Computed values

[HSE06 with spin-orbit coupling where it matters, over all directions] KZnSb (space group P-6m2): mean electron mass = 0.28 electron masses
[r2SCAN] WMg3N4 (space group Pmn2_1, no. 31): electronic permittivity = 4.57, lowest optical vibration at Γ = 124 cm⁻¹, highest vibration at Γ, with the longitudinal shift = 917 cm⁻¹
[PBEsol] Zr4AlN2 (space group P63/mmc): energy of formation = -1.25 eV per atom
[r2SCAN] Ir7Y4Ge6 (space group Im-3m, no. 229), (211) face: surface energy = 1.79 J/m²
[r²SCAN+rVV10] ZrY3O (space group P4/mmm, no. 123), (221) face: surface energy = 1.38 J/m²
[strained cells' levels (r²SCAN, without spin-orbit coupling)] InZnAsTe (space group R3m, no. 160): electrons' deformation potential = 6.1 eV
[r2SCAN] AuK3O (space group Pm-3m, no. 221): shear modulus = 13 GPa, Young's modulus = 33 GPa
[r2SCAN] Y2ZnN (space group Cmcm): calculated band gap = 0.00 eV
[HSE06] orthorhombic HfSrO3 (space group Pnma, no. 62): calculated band gap = 5.86 eV [measured: HfSrO3 (Pnma): band gap = 6.1 eV (film, spectroscopic ellipsometry)]
[r²SCAN+rVV10] Hf3Se2 (space group I4/mmm, no. 139): density = 10.91 g/cm³, energy above competing phases = 39 meV/atom, cohesive energy = 6.18 eV/atom, states at Fermi level = 0.30 per eV per atom
[AMSET (on r²SCAN's bands)] PtGeS (space group Pca21): mobility of electrons in the photodiode = 467.8 cm²/(V s), mobility of holes in the photodiode = 171.2 cm²/(V s)
[r2SCAN] BiHg2La (space group P4/mmm, no. 123): density = 10.92 g/cm³, energy above competing phases = 51 meV/atom, states at Fermi level = 0.37 per eV per atom
[the Boltzmann equation for a metal (on r²SCAN's electron-phonon coupling, with PBEsol's spin-orbit correction)] Sc10Ge3Sb3 (space group P-62m, no. 189): mean free path of electrons at 300 K in r2SCAN, with any correction for spin-orbit coupling = 3.9 nm, phonon-limited resistivity at 300 K in r2SCAN, with any correction for spin-orbit coupling = 72.41 μΩ cm, resistivity at 300 K of a square wire 8 nm wide in r2SCAN, with any correction for spin-orbit coupling = 97.7 μΩ cm, Drude lifetime of the electrons at 300 K in r2SCAN, with any correction for spin-orbit coupling = 14.2 fs, ratio of the highest to the lowest resistivity by direction = 1.11, phonon-limited resistivity at 300 K along the best direction = 67.70 μΩ cm
[Boltzmann equation in r²SCAN] Cr3ScMg2Se8 (space group R-3m, no. 166): share of the lattice thermal conductivity that is tunnelling between modes at 300 K by the Boltzmann equation in r2SCAN = 1.97 %, mean width of the phonons, as a share of their frequency, at 300 K by the Boltzmann equation in r2SCAN = 0.74 %
[r2SCAN] pyrochlore Y2Hf2O7 (space group Fd-3m): energy of formation = -3.83 eV per atom
[r2SCAN] Sr2Bi4Ti5O18 (space group Aea2), (111) surface: surface energy = 0.95 J/m²